| formula | symmetry | system | functional | remark | result | lab value |
|---|---|---|---|---|---|---|
| Li2CaGeO4 | I-42m | - | rigid-ion Morse (force field) | - | volume per atom 11.0 Å^3/atom | volume = 10.89 Å³/atom (diffraction) |
| YRh₃Al | Pm-3m, No. 221 | - | PET-OMAD-S (machine-learned potential) | - | G_VRH 40.37 GPa; Young's modulus E in the Hill approximation 110.1 GPa; C11 294.9 GPa; C12 53.29 GPa; C44 15.17 GPa; VRH Poisson's ratio 0.363 | - |
| C | R-3m | -1% biaxial strain in the (0001) plane | rev-vdW-DF2 | - | unit-cell edge length a 2.440 Å; cell parameter along the c axis 20.38 Å; ρ 2.278 g/cc; average nearest-neighbor distance 1.409 Å; shortest C–neighbor distance in the first coordination shell 1.409 Å; longest C–neighbour distance in the first coordination sphere 1.409 Å | unstrained C (phase not stated): density = 3.52 g/cm³ (denser of two forms listed) |
| ordered Ta₀.₅Nb₀.₅P | P4/mmm, No. 123 | - | r2SCAN meta-GGA | - | volume per atom 16.1 Å^3/atom | - |
| blue gold (AuIn₂) | - | -2% biaxial strain in the (001) plane | DFT (PBEsol) | - | (ρλ)_ab 11.64 10⁻¹⁶ Ω m²; ρλ figure of merit for c-axis transport 10.43 10⁻¹⁶ Ω m²; half-trace of the in-plane stress tensor (compression negative) -1.570 GPa | - |
| fluorite-type LaH2 | Fm-3m | +3% biaxial strain in the (001) plane | DFT-LDA | - | volume per atom 14.6 Å^3/atom | unstrained LaH2 (Fm-3m): volume = 15.17 Å³/atom (diffraction) |
| GaAlPSb | Pmm2 | -2.4% uniaxial strain along [010] | PBEsol on HSE06 bands + SOC | - | one-third of the trace of the electron mobility tensor at 300 K 1556 cm² V⁻¹ s⁻¹; longitudinal electron mobility (parallel to stress, 300 K) 1032 cm² V⁻¹ s⁻¹; μ_n (⊥ stress, avg., 300 K) 1818 cm² V⁻¹ s⁻¹; isotropically averaged hole mobility (T = 300 K) 720.1 cm² V⁻¹ s⁻¹; longitudinal hole mobility μ_h (along the stress, T = 300 K) 1375 cm² V⁻¹ s⁻¹ | - |
| WMoGe | R3m, No. 160 | - | PET-OMat-S (machine-learned potential) | without LO-TO splitting | highest-frequency Γ mode without LO–TO splitting 250 cm⁻¹ | - |
| RuAgCu₂ | P3m1, No. 156 | - | DFT (PBEsol) | - | lowest ω_opt(Γ) (< 0 if imaginary) 64.48 cm⁻¹ | - |
| spinel dimagnesium silicate | - | at 2.5 GPa | HSE06@PBE | - | computed direct gap E_g,dir 7.102 eV | Mg2SiO4 (forsterite, Pnma) at ambient pressure: band gap = 8.4 eV (single crystal) |
| AlPO₄ (aluminum orthophosphate) | I-4, No. 82 | - | PET-MAD-S 1.6 (machine-learned potential) | - | volume per atom 15.5 Å^3/atom | AlPO4 (P3221): volume = 12.88 Å³/atom (298 K, diffraction) |
| fluorite CdF2 | Fm-3m | on the lattice of HgF2 | r2SCAN+rVV10 | - | computed direct gap E_g,dir 3.977 eV | unstrained CdF2 (Fm-3m): smallest direct gap = 8.4 eV |
| IrCu | Pmmn, No. 59 | - | WC | doubtful: it includes the strain energy of another functional's geometry | enthalpy of formation 0.12 eV per atom | - |
| Au2BiSn | P-6m2 | - | AM05 | - | volume per atom 24.0 Å^3/atom | - |
| B2 IrAl | Pm-3m, No. 221 | at 5 GPa | MS2 | doubtful | DOS near E_F (about ±0.2 eV) 0.232 states/eV per atom | - |
| antifluorite dipotassium selenide | Fm-3m, No. 225 | - | r2SCAN meta-GGA | - | computed direct gap E_g,dir 2.670 eV | - |